Calculated properties

* chalcopyrite silver aluminum ditelluride: the study of doping limits (r2SCAN, against HSE06's band edges) n-type doping limit below the conduction-band bottom 0.92 eV, p-type doping limit above the valence-band top -0.21 eV, lower doping limit -0.21 eV
* (71$\bar{2}$)-oriented In$_2$HgCu$_2$S$_5$ surface (Cm, No. 8): r2SCAN surface energy 0.47 J/m²
* MgMnGe (P4/nmm), (001) surface: r2SCAN work function 3.46 eV
* manganese gallium sulfide (I$\bar{4}$, No. 82): r2SCAN+rVV10 largest atomic moment 4.18 μB, magnetisation 0.00 T, lead of parallel spins over the best other order -8 meV per magnetic atom
* rock-salt baria: r2SCAN0 magnetic moment 0.00 μB per atom
* WPb$_2$O$_5$ (C2/m, No. 12): r2SCAN density 7.98 g/cm³, energy above competing phases 5 meV/atom, cohesive energy 5.35 eV/atom
* Ba3Ru2O9 (R-3m): r2SCAN mass that the first step gives off as O2 1.5 %
* Cd4Ta2O9 (P-3c1): HSE06 magnetic moment 0.00 μB per atom
* ZnPrCsTe$_3$ (Cmcm, No. 63), $\mathrm{v_{Zn}}^{0}$: r2SCAN (remark: 4f moments left out) change of the net moment by a vacancy 0.00 μB
* Ti$_3$CdN$_2$ (P6$_3$/mmc, No. 194), face: (0 0 1): r2SCAN share of the equilibrium shape on {001} 28 %
* Ta4GaC2 (Cmcm): r2SCAN, harmonic lowest optical phonon at Γ (negative if imaginary) by r2SCAN 63 cm⁻¹, highest phonon at Γ without the LO shift by r2SCAN 677 cm⁻¹, lowest phonon among the waves that double the cell (negative if imaginary) by r2SCAN 38 cm⁻¹, most imaginary phonon (negative, or 0 if there is none) by r2SCAN 0 cm⁻¹, top of the phonon spectrum by r2SCAN 677 cm⁻¹, mean phonon frequency by r2SCAN 289 cm⁻¹
* (100)-oriented Al$_2$Zn$_2$La surface (I4/mmm, No. 139): r2SCAN surface energy 1.29 J/m²
* Sb$_2$AsS$_2$ (C2/m, No. 12): evGW0 computed band gap 0.70 eV
* boron subarsenide (B$_6$As): QSGW with the vertex band gap by QSGW with the vertex 3.57 eV, least direct gap by QSGW with the vertex 3.76 eV; vs lab value: band gap = 3.47 eV (0 K, photoluminescence at 8-294 K); B6As (R-3m): smallest direct gap = 3.46 eV (film, room-temperature spectroscopic ellipsometry)
* K4CdAs2 (R-3m): r2SCAN computed band gap 0.99 eV
* CuMg14AlO16 (Pmmm): r2SCANh volume 9.2 Å³ per atom
* Sn$_2$Pr (Cmmm, No. 65): r2SCAN bulk modulus 55 GPa
* In$_3$ScSe$_6$ (R3, No. 146): r2SCAN density 5.62 g/cm³, energy above competing phases 58 meV/atom, cohesive energy 3.59 eV/atom
* Nb$_4$TaC$_5$ (Immm, No. 71): r2SCAN shear modulus 218 GPa, Young's modulus 532 GPa
* 2H-MoSeS (P63mc): optB86b-vdW barrier to sliding 2.75 meV/Å², barrier to sliding, at the harder gap if there are two 2.75 meV/Å²
* TaMn3Ni12 (P4/mmm): r2SCAN volume 11.4 Å³ per atom
* (20$\bar{2}$1)-oriented NiAs-type zirconium monotelluride surface: r2SCAN+rVV10 work function 3.64 eV
* Zn3WN4 (Pmn21): HSE06 with spin-orbit coupling where it matters, over all directions electron effective mass 0.93 electron masses
* Zr7O11N2 (P1): G0W0 with spin-orbit coupling computed band gap 4.80 eV